Calculated properties

Ba<sub>2</sub>CPNBr<sub>2</sub> (No. 8)
functional: MS2
photon energy at which the absorption coefficient reaches 10 μm⁻¹: 3.249 eV
reflectance R at λ = 589 nm: 13.05 %
index of refraction at 589 nm: 2.131
k at 589 nm: 0.000
index of refraction at 193 nm: 1.886
k at 193 nm: 0.883

SnGeSe4 (I-4), 3 + 3 superlattice
functional: GW (G0W0 from r2SCAN)
photon energy at which the absorption coefficient reaches 10 μm⁻¹: 3.036 eV
reflectance R at λ = 589 nm: 21.83 %
index of refraction at 589 nm: 2.754
k at 589 nm: 0.000
index of refraction at 193 nm: 1.985
k at 193 nm: 1.908

ordered Mg<sub>0.75</sub>Zn<sub>0.25</sub>S (No. 215)
functional: GW (G0W0 from PBEsol)
photon energy at which the absorption coefficient reaches 10 μm⁻¹: 5.237 eV
reflectance R at λ = 589 nm: 12.15 %
index of refraction at 589 nm: 2.070
k at 589 nm: 0.000
index of refraction at 193 nm: 3.006
k at 193 nm: 0.740

RbO (No. 64)
functional: DFT-PBEsol
photon energy at which the absorption coefficient reaches 10 μm⁻¹: 3.158 eV
reflectance R at λ = 589 nm: 9.021 %
index of refraction at 589 nm: 1.859
k at 589 nm: 0.005
index of refraction at 193 nm: 1.835
k at 193 nm: 0.348

PbSrH<sub>2</sub>O<sub>2</sub>ClBr (No. 156), 2/2 SL
functional: DFT-r2SCAN
photon energy at which the absorption coefficient reaches 10 μm⁻¹: 4.354 eV
reflectance R at λ = 589 nm: 10.92 %
index of refraction at 589 nm: 1.987
k at 589 nm: 0.000
index of refraction at 193 nm: 2.009
k at 193 nm: 0.868

Al<sub>2</sub>SeSBr<sub>2</sub> (No. 6)
functional: rev-vdW-DF2
photon energy at which the absorption coefficient reaches 10 μm⁻¹: 4.094 eV
reflectance R at λ = 589 nm: 16.20 %
index of refraction at 589 nm: 2.348
k at 589 nm: 0.000
index of refraction at 193 nm: 2.309
k at 193 nm: 1.347

cubic LaAlO3 (Pm-3m)
functional: DSH
remark: doubtful: the result may have an error that comes from the set-up or the analysis
photon energy at which the absorption coefficient reaches 10 μm⁻¹: 6.904 eV
index of refraction at 193 nm: 2.415
k at 193 nm: 0.002
measured: LaAlO3 (R-3c): refractive index 2 (at 1240 nm, spectroscopic ellipsometry)

CdCN<sub>2</sub> (No. 166)
functional: DFT-HSE06
photon energy at which the absorption coefficient reaches 10 μm⁻¹: 5.230 eV
reflectance R at λ = 589 nm: 11.62 %
index of refraction at 589 nm: 2.034
k at 589 nm: 0.000
index of refraction at 193 nm: 2.015
k at 193 nm: 1.158

cubic TiCaO<sub>3</sub>
functional: DD-r2SCANH
photon energy at which the absorption coefficient reaches 10 μm⁻¹: 4.451 eV
reflectance R at λ = 589 nm: 14.70 %
index of refraction at 589 nm: 2.244
k at 589 nm: 0.000
index of refraction at 193 nm: 2.362
k at 193 nm: 1.788
measured: TiCaO3 (perovskite, Pnma): refractive index 2.34 (natural mineral)

Na<sub>2</sub>K<sub>2</sub>PoTe (No. 99), 1/1 SL
functional: r2SCAN-L
photon energy at which the absorption coefficient reaches 10 μm⁻¹: 3.174 eV
reflectance R at λ = 589 nm: 18.44 %
index of refraction at 589 nm: 2.504
k at 589 nm: 0.041
index of refraction at 193 nm: 1.212
k at 193 nm: 1.610

Cu2AlGaS4 (P2221), 2 + 2 superlattice
functional: BEEF-vdW
photon energy at which the absorption coefficient reaches 10 μm⁻¹: 2.143 eV
reflectance R at λ = 589 nm: 28.15 %
index of refraction at 589 nm: 3.207
k at 589 nm: 0.394
index of refraction at 193 nm: 2.599
k at 193 nm: 1.689

SrCaTi2O6 (P4/mmm), 2 + 2 superlattice
functional: DFT-HSE06
photon energy at which the absorption coefficient reaches 10 μm⁻¹: 4.222 eV
reflectance R at λ = 589 nm: 14.24 %
index of refraction at 589 nm: 2.212
k at 589 nm: 0.000
index of refraction at 193 nm: 2.254

AuAgO<sub>2</sub> (No. 10), 1/1 SL
functional: TASK
photon energy at which the absorption coefficient reaches 10 μm⁻¹: 0.749 eV
reflectance R at λ = 589 nm: 35.80 %
index of refraction at 589 nm: 3.074
k at 589 nm: 1.599
index of refraction at 193 nm: 1.817
k at 193 nm: 1.252

ordered Cu<sub>2</sub>GeTe<sub>0.5</sub>S<sub>0.5</sub>Se<sub>2</sub> (No. 8), 1/1 SL
functional: DFT-r2SCAN
photon energy at which the absorption coefficient reaches 10 μm⁻¹: 1.077 eV
reflectance R at λ = 589 nm: 34.42 %
index of refraction at 589 nm: 3.144
k at 589 nm: 1.416
index of refraction at 193 nm: 2.172
k at 193 nm: 1.740

CsRbC2N2 (Pc), 2 + 2 superlattice
functional: DFT-r2SCAN
photon energy at which the absorption coefficient reaches 10 μm⁻¹: 6.340 eV
reflectance R at λ = 589 nm: 5.784 %
index of refraction at 589 nm: 1.633
k at 589 nm: 0.000
index of refraction at 193 nm: 2.137
k at 193 nm: 0.199

Ga<sub>2</sub>Se<sub>2</sub>S (No. 109)
functional: r2SCAN+rVV10
photon energy at which the absorption coefficient reaches 10 μm⁻¹: 3.423 eV
reflectance R at λ = 589 nm: 19.93 %
index of refraction at 589 nm: 2.613
k at 589 nm: 0.002
index of refraction at 193 nm: 2.201
k at 193 nm: 1.996

ScYC<sub>3</sub>N<sub>6</sub> (No. 8), 1/1 SL
functional: mBEEF
photon energy at which the absorption coefficient reaches 10 μm⁻¹: 3.640 eV
reflectance R at λ = 589 nm: 15.93 %
index of refraction at 589 nm: 2.328
k at 589 nm: 0.000
index of refraction at 193 nm: 1.911
k at 193 nm: 1.013

ZnCN<sub>2</sub> (No. 166)
functional: r2SCAN+D3(BJ)
photon energy at which the absorption coefficient reaches 10 μm⁻¹: 4.482 eV
reflectance R at λ = 589 nm: 15.16 %
index of refraction at 589 nm: 2.275
k at 589 nm: 0.000
index of refraction at 193 nm: 1.998
k at 193 nm: 1.354

ordered Rb<sub>0.5</sub>K<sub>0.5</sub>O (No. 39), 1/1 SL
functional: rSCAN
photon energy at which the absorption coefficient reaches 10 μm⁻¹: 3.640 eV
reflectance R at λ = 589 nm: 6.595 %
index of refraction at 589 nm: 1.691
k at 589 nm: 0.000
index of refraction at 193 nm: 1.843
k at 193 nm: 0.246

AlIrBe<sub>4</sub> (No. 216)
functional: DFT-r2SCAN
photon energy at which the absorption coefficient reaches 10 μm⁻¹: 1.532 eV
reflectance R at λ = 589 nm: 44.20 %
index of refraction at 589 nm: 4.635
k at 589 nm: 1.212
index of refraction at 193 nm: 2.826
k at 193 nm: 2.681

Ge4SeSTe2 (Pm), 1 + 1 superlattice
functional: LAK
photon energy at which the absorption coefficient reaches 10 μm⁻¹: 1.098 eV
reflectance R at λ = 589 nm: 42.52 %
index of refraction at 589 nm: 4.322
k at 589 nm: 1.323
index of refraction at 193 nm: 1.135
k at 193 nm: 2.329

ZnMnSr<sub>2</sub>O<sub>2</sub>S<sub>2</sub> (No. 156)
functional: DFT-r2SCAN
photon energy at which the absorption coefficient reaches 10 μm⁻¹: 4.088 eV
reflectance R at λ = 589 nm: 14.66 %
index of refraction at 589 nm: 2.241
k at 589 nm: 0.018
index of refraction at 193 nm: 2.211
k at 193 nm: 1.222

VGa<sub>2</sub>PO<sub>8</sub> (No. 81), 1/1 SL
functional: DFT-r2SCAN
photon energy at which the absorption coefficient reaches 10 μm⁻¹: 4.167 eV
reflectance R at λ = 589 nm: 7.389 %
index of refraction at 589 nm: 1.747
k at 589 nm: 0.000
index of refraction at 193 nm: 1.597
k at 193 nm: 0.498

alpha-PbO2-type SnO<sub>2</sub>
functional: r2SCANh
photon energy at which the absorption coefficient reaches 10 μm⁻¹: 4.819 eV
reflectance R at λ = 589 nm: 10.61 %
index of refraction at 589 nm: 1.966
k at 589 nm: 0.000
index of refraction at 193 nm: 2.188
k at 193 nm: 0.374
measured: SnO2 (P42/mnm): refractive index 2 (mean index)

CsCN (R3m)
functional: DFT-HSE06
photon energy at which the absorption coefficient reaches 10 μm⁻¹: 7.359 eV
reflectance R at λ = 589 nm: 5.033 %
index of refraction at 589 nm: 1.579
k at 589 nm: 0.000
index of refraction at 193 nm: 1.803
k at 193 nm: 0.000

PbSeS (No. 10), 1/1 SL
functional: DFT-PBEsol
photon energy at which the absorption coefficient reaches 10 μm⁻¹: 0.831 eV
reflectance R at λ = 589 nm: 36.96 %
index of refraction at 589 nm: 3.633
k at 589 nm: 1.260
index of refraction at 193 nm: 1.382
k at 193 nm: 1.881

YSeS (No. 47), 1/1 SL
functional: r2SCAN-L
photon energy at which the absorption coefficient reaches 10 μm⁻¹: 2.997 eV
reflectance R at λ = 589 nm: 25.83 %
index of refraction at 589 nm: 3.057
k at 589 nm: 0.166
index of refraction at 193 nm: 1.915
k at 193 nm: 1.970

ordered Rb<sub>0.5</sub>K<sub>0.5</sub>CuC<sub>2</sub> (No. 115), 1/1 SL
functional: DFT-r2SCAN
photon energy at which the absorption coefficient reaches 10 μm⁻¹: 2.414 eV
reflectance R at λ = 589 nm: 18.36 %
index of refraction at 589 nm: 2.497
k at 589 nm: 0.062
index of refraction at 193 nm: 1.504
k at 193 nm: 0.455

TlAgS (P4/nmm)
functional: rev-vdW-DF2
photon energy at which the absorption coefficient reaches 10 μm⁻¹: 1.047 eV
reflectance R at λ = 589 nm: 37.64 %
index of refraction at 589 nm: 3.749
k at 589 nm: 1.222
index of refraction at 193 nm: 1.546
k at 193 nm: 2.094

ZnMgC (No. 129), 1/1 SL
functional: mBJ
photon energy at which the absorption coefficient reaches 10 μm⁻¹: 2.987 eV
reflectance R at λ = 589 nm: 26.59 %
index of refraction at 589 nm: 3.120
k at 589 nm: 0.161
index of refraction at 193 nm: 2.368
k at 193 nm: 2.043

Ba2CPNI2 (Cm)
functional: DFT-r2SCAN
photon energy at which the absorption coefficient reaches 10 μm⁻¹: 3.147 eV
reflectance R at λ = 589 nm: 14.45 %
index of refraction at 589 nm: 2.226
k at 589 nm: 0.000
index of refraction at 193 nm: 2.083
k at 193 nm: 1.158

HfTiGe2O8 (P2/c), 2 + 2 superlattice
functional: DFT-PBEsol
photon energy at which the absorption coefficient reaches 10 μm⁻¹: 2.790 eV
reflectance R at λ = 589 nm: 19.38 %
index of refraction at 589 nm: 2.573
k at 589 nm: 0.000
index of refraction at 193 nm: 2.247
k at 193 nm: 1.280